Simulation summary

As measured, unstrained WO3 (monoclinic, P21/c) has a band gap of 2.8 eV. Calculations on WO3 [#14] (+3.6% shear strain between [001] and [010]) with DFT-PBEsol (remark: doubtful: two programs disagree under PBEsol) yield a calculated band gap of 1.7 eV. With evGW0@r²SCAN, we obtain for In4AlAs5 [I-4] a calculated band gap of 0.8 eV. Calculations on ZnMoPt6 [#123] (on the lattice of MgMoPt6) with HSE12 yield a calculated band gap of 0.0 eV. With optB86b-vdW, we obtain for Hf2Nb2Zn [I4/mmm] a calculated band gap of 0.0 eV. Experimentally, InN (P63mc) has a band gap of 0.7 eV (photoluminescence). Calculations on InN [#160] with sX-LDA yield a calculated band gap of 0.2 eV. Calculations on Y6CrIn2N3 [#12] with DFT-HSE06 yield a calculated band gap of 0.0 eV. Experimentally, ZnSe (F-43m) has a band gap of 2.58 eV (298 K). Calculations on zinc-blende ZnSe with DFT-HSE06 yield a calculated band gap of 2.4 eV. Calculations on Ga3AlSb4 [P-43m] (at 8 GPa) with DFT-HSE06 yield a calculated band gap of 1.3 eV.